When C1 Ge4 Si2 Sn1 (space group Pm) is calculated with GFN1-xTB (tight binding), the V/N is 20.2 Å^3/atom.

When Al2 As3 Ga4 P3 (space group P3m1) is calculated with r²SCAN, the V/N is 21.5 Å^3/atom.

We ran BEEF-vdW on Ag1 Hg1 Mg2 Zn2 (space group C2/m) (+2.25% (001) biaxial strain) and found that its V/N is 20.1 Å^3/atom.

When Ga5 N4 P1 (space group Imm2) is calculated with GFN1-xTB (tight binding), the V/N is 14.7 Å^3/atom.

When Au1 Bi1 Pb1 (space group P3m1) is calculated with PET-OMat-S (machine-learned potential), the V/N is 30.6 Å^3/atom.

We ran GGA-PBEsol on Al1 O6 Ru1 Sr2 (space group Fm-3m) (remark: not the ground state) and found that its V/N is 11.3 Å^3/atom.

When Se1 Ta2 (space group P4/nmm) (uniaxially strained by +2.4% along [100]) is calculated with optB88-vdW, the V/N is 19.6 Å^3/atom. Experimentally, unstrained Se1 Ta2 (P4/nmm) has a volume of 18.67 Å³/atom (diffraction).

When Pt (platinum) (space group Fm-3m) (uniaxially strained by +3% along [001]) is calculated with OFR2, the V/N is 15.2 Å^3/atom. Experimentally, unstrained Pt (Fm-3m) has a volume of 15.09 Å³/atom (diffraction).